CdB4Ge in Pmmm was studied in r²SCAN, where its atomic volume equals 10.8 Å³ per atom.
ZnMg2O3 in P-3m1 (-1% isotropic strain within the (11-20) plane) was studied in WC, where its electron band mass equals 0.31 m_0.
ordered Sn0.5Si0.5C in P3m1 (-2.25% isotropic strain within the (0001) plane) was studied in RPBE+D3, where its total energy per atom referenced to zero strain equals 17.87 meV atom⁻¹ and its mean in-plane stress σ∥ (positive = tensile) equals -9.793 GPa.
Within optB88-vdW, SnCdTe2 in P-6m2 is found to have a formation energy from the elements of -0.12 eV atom⁻¹.
NbTa2Si6 in C222 ((001)-plane biaxial strain: +3%, cell clamped out of plane) was studied in r²SCAN, where its mean nearest-neighbour distance equals 2.588 Å, its min. Ta–1NN distance equals 2.629 Å and its maximum distance from Ta to its first-shell neighbors equals 2.924 Å.
Within DFT-LDA, Pb3GeSn2 in Cm is found to have a formation energy from the elements of 0.15 eV atom⁻¹.
ordered Hf0.25Zr0.75N in Cmmm (-1.6% isotropic strain within the (010) plane) was studied in GGA-PBE, where its unit cell dimension a equals 6.379 Å, its lattice constant b equals 9.223 Å, its c lattice constant equals 3.186 Å, its theoretical density equals 9.005 g/cm^3, its mean nearest-neighbour distance equals 2.246 Å and its min. Zr–1NN distance equals 2.254 Å.
cubic perovskite KPbBr3 in Pm-3m was studied in SevenNet-l3i5 (machine-learned potential), where its G_VRH equals 7.03 GPa, its polycrystalline Young's modulus (Hill) equals 18.77 GPa, its single-crystal elastic constant C11 equals 44.25 GPa, its single-crystal elastic constant C12 equals 6.34 GPa, its single-crystal elastic constant C44 equals 3.08 GPa and its Poisson's ratio (Hill) equals 0.335.
ordered Hf0.5Ti0.5B2 in P6/mmm (+3.6% axial strain along [0001] at fixed cross-section) was studied in r²SCAN, where its density of states N(E) averaged over approximately EF ± 0.2 eV equals 0.114 states/eV per atom, its total energy per atom referenced to zero strain equals 15.78 meV atom⁻¹ and its tension-positive uniaxial stress equals 15.11 GPa.
Within rev-vdW-DF2, ordered Hf0.5Ti0.5Ge in Amm2 is found to have an atomic volume of 17.8 Å³ per atom.
Within revPBE, TlEuSSe in R3m (in the unit cell of YbTlSSe) (remark: doubtful) is found to have a density of states N(E) averaged over approximately EF ± 0.2 eV of 1.065 states/eV per atom and a degree of spin polarisation around EF of 71.56 %.
Within GGA-PBE, TaO2F in P42/mmc (P = 3 GPa) is found to have a unit cell dimension a of 3.956 Å, a c lattice constant of 7.734 Å, a theoretical density of 6.363 g/cm^3, a mean nearest-neighbour distance of 1.956 Å, a min. Ta–1NN distance of 1.933 Å and a maximum distance from Ta to its first-shell neighbors of 1.978 Å.
Within DFT-LDA, GeSi2O6 in C2 (+2.4% axial strain in the [001] direction) is found to have an electron band mass of 0.52 m_0.
Within MACE-MPA-0+D3(BJ) (machine-learned potential), Ca5As3H in P63/mcm is found to have an atomic volume of 22.3 Å³ per atom.
Within PW91, SiGe in Pmma (-1.2% biaxial strain in the (100) plane) is found to have an atomic volume of 21.7 Å³ per atom.
Within PET-MAD-S 1.6+D3(BJ) (machine-learned potential), Zr2LaNaO6 in I-42m is found to have an atomic volume of 13.4 Å³ per atom.
Mg2GeO4 in P-3m1 (+1.6% axial strain along [11-20] at fixed cross-section) was studied in r²SCAN, where its hole conductivity effective mass (directional harmonic mean) equals 6.559 m_0, its total energy per atom referenced to zero strain equals 1.351 meV atom⁻¹ and its tension-positive uniaxial stress equals 2.844 GPa.
2H-ZnSe was studied in MACE-MPA-0 (machine-learned potential), where its atomic volume equals 23.8 Å³ per atom. In the lab, ZnSe (P63mc) shows a volume of 22.39 Å³/atom (diffraction).
Within LAK, WZ AlAs is found to have a bulk modulus K of 73 GPa. Experimentally, AlAs (zincblende, F-43m) has a bulk modulus of 77 GPa.
PbHgSTe in R3m was studied in GGA-PBEsol, where its density of states N(E) averaged over approximately EF ± 0.2 eV equals 0.247 states/eV per atom and its Fermi-surface average of vF equals 4.973 10⁵ m/s.
Within GGA-PBEsol, BiFeO3 in R3c (no spin) is found to have a density of states N(E) averaged over approximately EF ± 0.2 eV of 1.029 states/eV per atom and a relative energy vs. the run started from ferromagnetic order of 299.5 meV per Fe atom.
Within MACE-MPA-0 (machine-learned potential), MnMg4O5 in R-3m (+0.8% axial strain in the [0001] direction) is found to have a total energy per atom referenced to zero strain of 0.550 meV atom⁻¹ and a tension-positive uniaxial stress of 2.186 GPa.
MgS in F-43m was studied in GGA-PBE, where its bulk modulus K equals 55 GPa. Experiment gives MgS (Fm-3m) a bulk modulus of 78.9 GPa (powder, high-pressure equation of state).
Within GGA-PBE, rutile (TiO2) (-1.5% isotropic strain within the (001) plane) is found to have an atomic volume of 10.5 Å³ per atom. Measurements on unstrained TiO2 (P42/mnm) find a volume of 10.41 Å³/atom (diffraction).
Within PET-OMAD-S+D3(BJ) (machine-learned potential), Zr3S5Se in P3m1 is found to have an atomic volume of 20.8 Å³ per atom.
Within GGA-PBE, ordered Sc0.5In0.5N in R-3m (P = 8 GPa) is found to have a (V − V0)/V0 of -4.002 %.
trigonal Mg3Sb2 (in the unit cell of Mg3Bi2) was studied in DFT-LDA, where its bulk modulus K equals 35 GPa. Measurements on unstrained Mg3Sb2 (trigonal CaAl2Si2-type, P-3m1) find a bulk modulus of 38 GPa (300 K, equation of state fit to powder XRD).
Within GLLB-SC, C2SiN4 in Cc (under +2.25% shear between [010] and [001]) (remark: doubtful: the k-points may have missed a band edge, or a crossing of bands) is found to have a computed bandgap of 3.06 eV.
TiWSi2 in Imm2 (+0.5% axial strain in the [001] direction) was studied in GGA-PBE, where its density of states N(E) averaged over approximately EF ± 0.2 eV equals 0.361 states/eV per atom and its Fermi-surface average of vF equals 5.230 10⁵ m/s.
Within rVV10, ZnPb2F6 in I4/mmm is found to have a hole conductivity effective mass (directional harmonic mean) of 1.192 m_0.
ordered In0.25Ga0.75Te in P3m1 was studied in PET-OMAD-S (machine-learned potential) (remark: doubtful: it includes the strain energy of another functional's geometry), where its formation energy from the elements equals -0.29 eV atom⁻¹.
Within GGA-PBEsol, NaKTe in Pnma is found to have a static k value of 8.8.